Simulation summary

| Compound | Symmetry | Case | Method | Remark | Result | experimental value |
|---|---|---|---|---|---|---|
| rhombohedral Cl6 Li1 Na2 Sc1 | No. 146 | - | mBJ | - | calculated largest energy gap near the Fermi level 4.993 eV; calculated energy gap between occupied and unoccupied states 4.993 eV | - |
| orthorhombic Hg1 Se4 Zn3 | No. 31 | Ag replacing Hg (Ag_Hg), 1 in 4 | HSE | - | calculated largest energy gap near the Fermi level 1.616 eV; calculated energy gap between occupied and unoccupied states 0.000 eV | - |
| Mo3 S9 Se1 W2 | - | free-standing 2D crystal | HISS | - | calculated largest energy gap near the Fermi level 2.249 eV; calculated energy gap between occupied and unoccupied states 2.249 eV | - |
| monoclinic Cd3 S2 Te1 | No. 8 | Mn replacing Cd (Mn_Cd) (next to 3 S and 1 Te), 1 in 15 | HSE | - | calculated largest energy gap near the Fermi level 1.418 eV; calculated energy gap between occupied and unoccupied states 1.418 eV; total magnetic moment per cell 5 Bohr magnetons; maximum local spin moment 4.478 Bohr magnetons | - |
| NaYP2S6 | P-1 | neutral P-on-S antisite (site 5 of 6), 40-atom cell | r²SCAN | - | calculated largest energy gap near the Fermi level 1.565 eV; calculated energy gap between occupied and unoccupied states 1.218 eV | - |
| tetragonal Cd1 Hg2 Mg1 Te4 | No. 111 | Au replacing Cd (Au_Cd), 1 in 4 | HSE | - | calculated largest energy gap near the Fermi level 0.795 eV; calculated energy gap between occupied and unoccupied states 0.000 eV | - |
| monoclinic Al1 As3 In2 | No. 5 | Hg replacing In (Hg_In) (site 3 of 3), 12.5% Hg | HSE | - | calculated largest energy gap near the Fermi level 0.849 eV; calculated energy gap between occupied and unoccupied states 0.000 eV | - |
| monoclinic Au1 Cs1 I4 O12 | No. 5 | - | HSE | - | calculated largest energy gap near the Fermi level 3.674 eV; calculated energy gap between occupied and unoccupied states 3.674 eV | band gap = 2.6 eV |
| monoclinic In2 N4 Sc1 Y1 | No. 11 | neutral Sc on the Y site (Sc_Y), 32-atom cell | r2SCAN0 | - | calculated largest energy gap near the Fermi level 3.208 eV; calculated energy gap between occupied and unoccupied states 3.208 eV | - |
| trigonal Mo1 S3 Se1 W1 | No. 164 | Br replacing S (Br_S) (site 2 of 3), 1 in 18 | TASK | doubtful: the moment doesn't fit the electron count, so bands are partly filled on this k-mesh | calculated largest energy gap near the Fermi level 0.518 eV; calculated energy gap between occupied and unoccupied states 0.000 eV | - |
| Zn2TiO4 | P4322 | Fe substituting for Zn (4-fold site), 1 in 8 | GW (G₀W₀@r2SCAN) | doubtful | calculated largest energy gap near the Fermi level 2.401 eV | undoped Zn2TiO4 (cubic inverse spinel, Fd-3m): optical gap = 3.56 eV (direct Tauc plot, phase assigned within multiphase powder, diffuse reflectance Tauc plot) |
| monoclinic Mo2 S5 Se3 W2 | No. 8 | - | B3LYP | - | calculated largest energy gap near the Fermi level 1.623 eV; calculated energy gap between occupied and unoccupied states 1.623 eV | - |
| lithium niobate-type ZnGeO3 | - | - | DD-PBE0 | - | calculated largest energy gap near the Fermi level 4.220 eV; calculated energy gap between occupied and unoccupied states 4.220 eV | - |
| Cd8Se5Te3 | P3m1 | neutral Se vacancy (site 4 of 5), 48-atom cell | DD-r2SCANH | - | calculated largest energy gap near the Fermi level 1.358 eV; calculated energy gap between occupied and unoccupied states 1.358 eV | - |
| cubic Te1 Zn1 | No. 216 | - | B3PW91 | - | calculated largest energy gap near the Fermi level 2.463 eV; calculated energy gap between occupied and unoccupied states 2.463 eV | band gap = 2.26 eV (bulk) |
| orthorhombic Al3 In1 N6 Sc2 | No. 25 | Cd replacing Al (Cd_Al) (site 3 of 3), 1 in 12 | HSE | - | calculated largest energy gap near the Fermi level 1.263 eV; calculated energy gap between occupied and unoccupied states 0.735 eV; total magnetic moment per cell 1 Bohr magnetons; maximum local spin moment 0.197 Bohr magnetons | - |
| orthorhombic Ba4 Hf3 O12 Ti1 | No. 38 | - | HISS | - | calculated largest energy gap near the Fermi level 5.208 eV; calculated energy gap between occupied and unoccupied states 5.208 eV | - |
| monoclinic F6 K2 Zr1 | No. 15 | - | GGA-PBEsol | - | calculated largest energy gap near the Fermi level 5.831 eV; calculated energy gap between occupied and unoccupied states 5.831 eV | - |
| 2H-WS2 | No. 194 | Sn replacing W (Sn_W), 1 in 8 | r2SCAN+D3(BJ) | - | calculated largest energy gap near the Fermi level 0.645 eV; calculated energy gap between occupied and unoccupied states 0.000 eV | undoped WS2 (P63/mmc): band gap = 1.35 eV (indirect, bulk) |
| monoclinic Al4 Ba1 S6 Se1 | No. 6 | close pair | HSE | - | calculated largest energy gap near the Fermi level 3.901 eV; calculated energy gap between occupied and unoccupied states 3.901 eV; defect–defect interaction energy (negative if attractive) -0.004 eV | - |
| tetragonal Be1 Cu2 Se4 Sn1 | No. 82 | - | HSE | - | calculated largest energy gap near the Fermi level 1.216 eV; calculated energy gap between occupied and unoccupied states 1.216 eV | - |
| rhombohedral Al4 As3 Ga3 P4 | No. 160 | Sb replacing P (Sb_P) (site 2 of 4), 1 in 12 | r2SCANh | - | calculated largest energy gap near the Fermi level 2.081 eV; calculated energy gap between occupied and unoccupied states 2.081 eV | - |
| Rb2Li4SbBi | Pmm2 | neutral Li-on-Sb antisite, 32-atom cell | r²SCAN | - | calculated largest energy gap near the Fermi level 0.237 eV; calculated energy gap between occupied and unoccupied states 0.000 eV | - |
| K2MoO3S | C2/m | neutral Mo interstitial, 28-atom cell | HSE | - | calculated largest energy gap near the Fermi level 1.624 eV; calculated energy gap between occupied and unoccupied states 0.755 eV; total magnetic moment per cell 2 Bohr magnetons | - |
| Mg1 O6 Sn4 Zn1 | - | neutral Mg on the Sn site (Mg_Sn) (site 3 of 4) in a sheet, 36-atom cell | HSE | - | calculated largest energy gap near the Fermi level 3.246 eV; calculated energy gap between occupied and unoccupied states 3.246 eV | - |
| rhombohedral Al4 As1 P1 Sb2 | No. 160 | neutral Sb on the P site (Sb_P), 32-atom cell | HSE | - | calculated largest energy gap near the Fermi level 1.046 eV; calculated energy gap between occupied and unoccupied states 1.046 eV | - |
| 21R-SiC | - | - | TM | - | calculated largest energy gap near the Fermi level 1.787 eV; calculated energy gap between occupied and unoccupied states 1.787 eV | band gap = 2.86 eV (21R, 4.2 K, indirect, exciton gap (exciton binding energy not added)) |
| rhombohedral Ge3 Si1 | No. 160 | As replacing Ge (As_Ge) (site 4 of 12), 1 in 36 | HSE | doubtful | calculated largest energy gap near the Fermi level 0.660 eV | - |
| trirutile-type MgBi2O6 | - | - | PBE0-1/3 | - | calculated largest energy gap near the Fermi level 2.838 eV; calculated energy gap between occupied and unoccupied states 2.838 eV | band gap = 1.66 eV (trirutile, powder, UV-Vis diffuse reflectance) |
| monoclinic Ca1 O2 | No. 15 | Na replacing Ca (Na_Ca), 1 in 18 | LDA | - | calculated largest energy gap near the Fermi level 2.697 eV; calculated energy gap between occupied and unoccupied states 0.000 eV | - |
| rhombohedral Al4 As3 Ga1 P2 | No. 160 | neutral P on the As site (P_As) (site 2 of 3), 70-atom cell | r²SCAN | - | calculated largest energy gap near the Fermi level 1.594 eV; calculated energy gap between occupied and unoccupied states 1.594 eV | - |
| monoclinic Bi2 O4 Sr1 | No. 12 | Se replacing Bi (Se_Bi) (site 2 of 2), 1 in 8 | HSE | doubtful: a missing or small moment may come from starting with too little spin, or none | calculated largest energy gap near the Fermi level 3.045 eV; calculated energy gap between occupied and unoccupied states 0.000 eV | - |